Calculated properties

crystal & symmetry & case & functional & remark & result & experiment \\
\hline
C6H8N2O2Se & #14 & - & vdW-DF-C09 & doubtful & hole effective mass mh* harmonically averaged over directions 4.251 m₀ & - \\
RbHg2GaTe4 & #23 & - & r²SCAN & - & hole effective mass mh* harmonically averaged over directions 1.027 m₀; Voigt–Reuss–Hill shear modulus 8.11 GPa; modulus of elasticity (Hill average) 20.53 GPa; ν (Hill average) 0.266; longitudinal sound speed in the polycrystalline material 2.090 km/s & - \\
CsPbInBr5Cl & P1 & at 3 GPa & r²SCAN & - & hole effective mass mh* harmonically averaged over directions 1.436 m₀ & - \\
BiOF & #166 & - & GGA-PBEsol & doubtful & hole effective mass mh* harmonically averaged over directions 1.621 m₀ & - \\
Ag3ZrF7 & #160 & - & r²SCAN & doubtful & hole effective mass mh* harmonically averaged over directions 8.747 m₀ & - \\
PbMg3SeTe3 & #25 & - & PBEsol+D3(BJ) & - & hole effective mass mh* harmonically averaged over directions 0.707 m₀ & - \\
PtTe2O8 & #12 & - & r²SCAN+rVV10 & - & hole effective mass mh* harmonically averaged over directions 3.486 m₀ & - \\
C3H20N4Te10 & #42 & - & r²SCAN+rVV10 & doubtful & hole effective mass mh* harmonically averaged over directions 1.436 m₀ & - \\
CuPbSeF & #129 & - & r²SCAN & - & hole effective mass mh* harmonically averaged over directions 1.085 m₀; Voigt–Reuss–Hill shear modulus 21.86 GPa; modulus of elasticity (Hill average) 59.46 GPa; elastic stiffness c11 116.7 GPa; elastic stiffness c12 47.94 GPa & - \\
Sc2Se3 & Fddd & +1.5% uniaxial strain along [001] & r²SCAN & - & hole effective mass mh* harmonically averaged over directions 0.377 m₀; E(ε) − E(0) 1.483 meV/atom; uniaxial stress σ (positive in tension) 1.369 GPa & - \\
ZnMg5Se4Te2 & #156 & - & mBJ & - & hole effective mass mh* harmonically averaged over directions 0.630 m₀ & - \\
Pb2Zn2SeTe3 & #156 & - & r²SCAN-L & - & hole effective mass mh* harmonically averaged over directions 0.415 m₀ & - \\
CaTiF6 & #225 & under biaxial strain of +2% in the (001) plane, other dimensions fixed & HSE & doubtful & hole effective mass mh* harmonically averaged over directions 5.241 m₀ & - \\
CaAgTeF & #129 & under uniaxial strain of -1% in the [001] direction & GGA-PBEsol & doubtful & hole effective mass mh* harmonically averaged over directions 0.420 m₀ & - \\
Pb2Lu2O5 & #123 & at the lattice parameters of Ba2Lu2O5 & LDA & - & hole effective mass mh* harmonically averaged over directions 0.624 m₀ & - \\
PbB2Te4 & #97 & - & WC & - & hole effective mass mh* harmonically averaged over directions 0.308 m₀; elastic stiffness c33 115.6 GPa & - \\
Cd2Mg8Se3STe6 & #6 & - & GGA-PBEsol & - & hole effective mass mh* harmonically averaged over directions 0.339 m₀ & - \\
RbHgTlCl6 & #149 & - & TASK & doubtful & hole effective mass mh* harmonically averaged over directions 5.498 m₀ & - \\
Au2CdGeS4 & #31 & - & GGA-PBEsol & doubtful & hole effective mass mh* harmonically averaged over directions 0.722 m₀ & - \\
SrAgTeBr & #129 & - & WC & - & hole effective mass mh* harmonically averaged over directions 0.567 m₀ & - \\
ScAgS2 & #156 & - & r²SCAN & - & hole effective mass mh* harmonically averaged over directions 0.480 m₀; Voigt–Reuss–Hill shear modulus 20.68 GPa; modulus of elasticity (Hill average) 56.75 GPa; elastic stiffness c11 114.3 GPa; elastic stiffness c12 47.36 GPa & - \\
C32H30O8S2 & #2 & under 0.5 GPa & rev-vdW-DF2 & - & hole effective mass mh* harmonically averaged over directions 5.393 m₀ & - \\
C4Br6 & #12 & - & LDA & - & hole effective mass mh* harmonically averaged over directions 1.161 m₀ & - \\
α-MnSO4 & - & [010]–[100] shear strain: +4.5% & r²SCAN & - & hole effective mass mh* harmonically averaged over directions 1.307 m₀; largest local magnetic moment (spin contribution) 4.599 μB; E(ε) − E(0) 2.343 meV/atom; τ 1.411 GPa & unstrained MnSO4 (Cmcm): ordered moment = 4.8 μB (for Mn, 4.2 K, neutron powder diffraction) \\